hexagonal ZrAgAl in P-6m2, no. 187 by AM05 → electronic density of states near the Fermi level (within about 0.2 eV) 0.711 states/eV per atom, ⟨vF⟩ 3.527 10⁵ m/s
ZrSi3CGe3 in Pmm2 by r²SCAN → ρ_calc 4.290 g/cm3, average nearest-neighbour interatomic distance 2.186 Å, lattice constant a 3.885 Å, b 7.178 Å, unit cell dimension c 5.626 Å, avg. NN distance at the Zr site (4 neighbors) 2.450 Å
monoclinic ordered BePbP₀.₅As₁.₅ in C2, no. 5 by N12 → electronic density of states near the Fermi level (within about 0.4 eV) 0.087 states/eV per atom
Cs2Ag2TiS4 in C222 by LDA → reciprocal of the direction-averaged inverse hole effective mass 0.795 m0
tetragonal NiIn₂ in I4/mcm, no. 140 by r²SCAN → atomic volume 18.5 A^3/atom
tetragonal ordered Mg₀.₄Cd₀.₂Zn₀.₄O in I-4m2, no. 119 by MACE-MPA-0 (machine-learned potential) → elastic tensor component C44 52.97 GPa, Poisson's ratio (Voigt–Reuss–Hill average) 0.353, longitudinal sound velocity vl (polycrystalline) 5.757 km/s, polycrystalline shear wave velocity 2.747 km/s, Debye temperature from elastic constants 389.8 K
monoclinic ordered Ga₀.₅Al₀.₅Sb in C2/m, no. 12 by HLE16 (remark: doubtful) → average high-frequency dielectric constant 14.74, isotropically averaged refractive index n(λ → ∞) 3.839
hexagonal CsPbCO₃F in P-6m2, no. 187, +1.5% biaxial strain in the (0001) plane by PBEsol0 → atomic volume 17.9 A^3/atom; vs experimental value: unstrained CsPbCO3F (P-6m2): volume 18.35 Å³/atom (293 K, diffraction)
tetragonal Ir₃Ga₂Al in P4/mmm, no. 123 by AM05 (remark: doubtful: it includes the strain energy of another functional's geometry) → ΔEf -0.59 eV atom⁻¹
orthorhombic Sc₃Pt₂Al in Immm, no. 71, -1% biaxial strain in the (001) plane by r²SCAN → lowest zone-center optical phonon frequency (negative if imaginary) 61.05 cm^-1
cubic ordered Ba₀.₅Sr₀.₅GeO₃ in Fm-3m, no. 225 by r²SCAN → lattice constant a 7.724 Å, ρ_calc 6.721 g/cm3, average nearest-neighbour interatomic distance 2.091 Å
VCoGe in P63/mmc, -0.8% biaxial strain in the (0001) plane by PBEsol (remark: doubtful: the average over energy may be far from the value at the Fermi level itself, and can even change the other way) → electronic density of states near the Fermi level (within about 0.2 eV) 1.037 states/eV per atom